Simulation summary

| formula | symmetry | method | result | measured |
|---|---|---|---|---|
| potassium sesquioxide | #9 | HSE06 | sizes of the largest moments within atomic spheres (O) 0.27 μB | - |
| Ba2CoWO6 | #225 | r2SCAN+U | electrons per atom (filled shells, O 2p) 5.1; band centre from the valence band top (filled shells, O 2p) -2.52 eV | - |
| V4Cr3Pt | P4/mmm | r²SCAN | states at Fermi level with spin-orbit coupling 0.64 per eV per atom; cohesive energy with spin-orbit coupling 4.46 eV/atom | - |
| Co3B7O13I | #161 | r2SCAN+U | quadrupole coupling size (I) 38.6 MHz; highest NQR line (I) 11.4 MHz | - |
| HgNpCl5 | P-1 | r2SCAN+rVV10 | other spins edge below the valence band top 0.46 eV; other spins edge above the conduction band bottom 0.59 eV | - |
| CaMgB2O5 | P21/c | r²SCAN | r2SCAN gap without the coupling 6.25 eV | - |
| C13H16N4O7 | #2 | r2SCAN+rVV10 | electron mass (along a) 8.8 m_e | - |
| Tb3GaO6 | Cmc21 | r2SCAN shifted to the HSE06 gap | refractive index at long wavelengths 1.92; electronic permittivity 3.69; refractive index at 589 nm 1.95; birefringence at long wavelengths 0.029; birefringence at 589 nm 0.031; Abbe number 46 | - |
| Na2MnN2 | Ibam | r2SCAN shifted to the HSE06 gap | refractive index at 589 nm (along a) 2.25; refractive index at 589 nm (along b) 2.14; refractive index at 589 nm (along c) 3.07 | - |
| MgZrS3 | #11 | HSE06 | calculated least direct gap 1.89 eV; calculated band gap with spin-orbit coupling 1.88 eV | - |
| Mg2(PO4)Cl | #33 | r²SCAN | bulk over shear modulus 2.12; longitudinal sound speed 6.84 km/s; transverse sound speed 3.68 km/s; mean sound speed 4.11 km/s; Debye temperature 520 K; minimum lattice thermal conductivity 1.4 W/(m K) | - |
| cubic antiperovskite Mg3SbN | - | r²SCAN | calculated band gap 1.2 eV | Mg3SbN (Pm-3m): smallest direct gap = 1.3 eV (film, 295 K, optical absorption onset) |